DFT-PBEsol run on SbNbO₄ [#65], at 12 GPa finished: volume = 12.4 Å³ per atom; vs experiment: SbNbO4 (Pna21) at ambient pressure: volume = 13.47 Å³/atom (diffraction)
optB88-vdW run on SbGaSe₂Te [#8] finished: volume = 27.7 Å³ per atom
MACE-MPA-0 (machine-learned potential) run on SnGe₂SiO₈ [#6], -1.5% uniaxial strain along [010] finished: volume = 9.9 Å³ per atom
PET-OMat-S+D3(BJ) (machine-learned potential) run on SiS₂ (silicon disulfide) [#205] finished: volume = 15.3 Å³ per atom; vs experiment: SiS2 (I-42d): volume = 21.34 Å³/atom (diffraction)
PET-MAD-S 1.6 (machine-learned potential) run on zirconium tantalum silicide ZrTa₃Si₄ [#25] finished: volume = 16.5 Å³ per atom
PBE+D3(BJ) run on MoTe4Br [P-1], at 4 GPa finished: volume = 26.0 Å³ per atom
DFT-PBEsol run on B2 HfRu [#221] finished: volume = 16.5 Å³ per atom; vs experiment: volume = 16.90 Å³/atom (diffraction)
PBE+D4 run on Al2PAs [R3m], -3.6% biaxial strain in the (11-20) plane finished: volume = 20.5 Å³ per atom
rev-vdW-DF2 run on WReS4 [P-6m2], at 2 GPa finished: volume = 17.1 Å³ per atom
PET-OMat-S (machine-learned potential) run on Ga3PAsSb [P3m1], -1.5% biaxial strain in the (0001) plane finished: volume = 24.2 Å³ per atom
PBE+U run on calcium chromium bismuth oxide Ca₅Cr₂BiO₁₀ [#139] finished: volume = 13.2 Å³ per atom
DFT-PBE run on HfTi4N5 [I4/m], -1.6% uniaxial strain along [100] finished: volume = 10.0 Å³ per atom
rVV10 run on Ga₂AlBN₄ [#8], at 6 GPa finished: volume = 11.2 Å³ per atom
DFT-PBEsol run on molybdenum cobalt nickel silicide Mo₂Co₂NiSi₄ [#156], -3% biaxial strain in the (0001) plane finished: volume = 13.0 Å³ per atom
DFT-PBE run on Fe₂PtNi intermetallic [#65] finished: volume = 12.8 Å³ per atom
SevenNet-0+D3(BJ) (machine-learned potential) run on rock salt potassium bromide finished: volume = 35.1 Å³ per atom; vs experiment: volume = 35.94 Å³/atom (diffraction)
DFT-PBEsol run on ordered Ge₀.₂₅Si₀.₇₅O₂ [#143], -0.8% uniaxial strain along [0001] finished: volume = 16.2 Å³ per atom
DFT-r2SCAN run on silver platinum boride AgPt₃B [#191] finished: volume = 14.7 Å³ per atom
DFT-PBEsol run on Fe2CoPd5 [P4/mmm], +0.75% biaxial strain in the (100) plane finished: volume = 13.6 Å³ per atom
PBEsol+D3(BJ) run on MgS (magnesium sulfide) [#156] finished: volume = 22.4 Å³ per atom; vs experiment: MgS (Fm-3m): volume = 17.61 Å³/atom (diffraction)
MACE-MPA-0 (machine-learned potential) run on ordered Si₀.₅Ge₀.₅ [#187] finished: volume = 21.8 Å³ per atom
SevenNet-l3i5 (machine-learned potential) run on lead calcium zirconium oxide PbCaZr₂O₆ [#123] finished: volume = 14.7 Å³ per atom
PET-OMAD-S (machine-learned potential) run on cubic trivanadium silicide finished: volume = 12.5 Å³ per atom; vs experiment: volume = 13.03 Å³/atom (diffraction)
rev-vdW-DF2 run on zirconium tungsten molybdenum nitride Zr₂WMoN₄ [#8] finished: volume = 11.2 Å³ per atom
DFT-PBEsol run on niobium molybdenum nitride NbMoN₂ [#164], +3% biaxial strain in the (11-20) plane finished: volume = 10.6 Å³ per atom
DFT-PBEsol run on Ba2TiSnO6 [P4/mmm], +1.6% biaxial strain in the (001) plane finished: volume = 13.6 Å³ per atom
MACE-MPA-0 (machine-learned potential) run on CuGaBS₄ [#82] finished: volume = 17.8 Å³ per atom
DFT-PBE run on LaVO3 [Pnma], spins alternating (010) planes finished: volume = 12.2 Å³ per atom; vs experiment: LaVO3 (Pnma): volume = 12.11 Å³/atom (diffraction)
DFT-PBEsol run on Sn (tin) [#194], -0.8% biaxial strain in the (11-20) plane finished: volume = 34.5 Å³ per atom; vs experiment: unstrained Sn (I41/amd): volume = 27.06 Å³/atom (298 K, diffraction)
PET-MAD-S 1.6 (machine-learned potential) run on α-bismuth finished: volume = 36.8 Å³ per atom; vs experiment: volume = 35.07 Å³/atom (78 K, diffraction)
rev-vdW-DF2 run on Pb2HfTiO6 [I4mm], at 2.5 GPa finished: volume = 13.2 Å³ per atom
PET-OMat-S (machine-learned potential) run on Au₄BN₂Cl [#123] finished: volume = 16.3 Å³ per atom